Simulation summary

crystal & space group & case & observed & functional & calculated band gap [eV] \\
\hline
Pb2SSe & R-3m & - & PbS0.5Se0.5 (alloy, Fm-3m): band gap = 0.33 eV (300 K) & optB88-vdW & 0.44 \\
orthorhombic SnGeSeTe & Pmc2$_1$ & - & - & HSE03 & 0.64 \\
PtMoS4 & Imma & - & - & DFT (PBEsol) & 0.00 \\
Sn2GeSiO8 & Cmm2 & - & - & HSEsol & 3.31 \\
In2Ge2O7 & Fd-3m & - & In2Ge2O7 (C2/m): band gap = 4.43 eV & HSE06@PBE & 2.68 \\
GaInO3 & Cm & - & GaInO3 (β-Ga2O3 type, C2/m): band gap = 3.3 eV (approximate) & HSE06@PBE & 2.54 \\
hexagonal MnCsI$_3$ & P6$_3$/mmc & - & - & DFT (PBEsol) & 1.78 \\
rhombohedral SnSi$_5$C$_6$ & R3 & +0.8% (0001) biaxial strain & - & HSE06@PBE & 3.36 \\
tetragonal NiZr$_2$ & I4/mcm & pressure: 4 GPa & NiZr2 (I4/mcm) at ambient pressure: band gap = 0 eV (a metal, no gap) & r2SCAN meta-GGA & 0.00 \\
2H-GaAs & - & - & GaAs (phase not stated): band gap = 1.4 eV (direct, absorption edge) & GW (G0W0@PBE) & 1.28 \\
Li2TiWO6 & R3 & -2.4% uniaxial strain along [0001] & - & RPBE & 2.87 \\
B3 AlAs & - & (110) in-plane biaxial strain of +1.6%, no out-of-plane cell relaxation & unstrained AlAs (zincblende, F-43m): band gap = 2.15 eV (300 K, indirect) & PBE0@PBE & 2.69 \\
tetragonal NbO$_4$ & P4/mcc & - & - & DFT (PBE) & 0.00 \\
NaLaHf2O6 & I-42m & - & - & DFT (PBE) & 4.13 \\
Au5HgSbO6 & P-31c & on the lattice of Ag5HgSbO6 & - & DFT (PBE) & 0.00 \\
rhombohedral Mo$_2$V$_2$O$_{11}$ & R$\bar{3}$m & - & - & PBE0 & 2.44 \\
c-BP & - & ε_[111] = -1.5%, uniaxial & unstrained BP (F-43m): band gap = 2.0 eV (300 K) & HSEsol & 1.76 \\
tetragonal Mg$_3$F$_2$Br$_4$ & I4/mmm & -1.2% (001) biaxial strain & - & HSE06@PBE & 4.58 \\
rhombohedral PbSi$_7$C$_8$ & R3m & +0.5% (0001) biaxial strain & - & DFT-LDA & 0.00 \\
Zn2SSe & P3m1 & - & - & DFT (PBE) & 1.31 \\
trigonal Ga$_4$Te$_3$Se & P$\bar{3}$m1 & P$\bar{3}$m1 site ordering, fraction of unlike pairs = 0% & - & PBE0@PBE & 1.61 \\
GaSe & - & two-dimensional structure & - & HSE06@PBE & 2.66 \\
trigonal CdSiSbCl & P3m1 & - & - & LAK & 0.00 \\
tetragonal VNb$_2$Ti$_2$N$_5$ & I4mm & +2% (100) biaxial strain & - & BLYP & 0.00 \\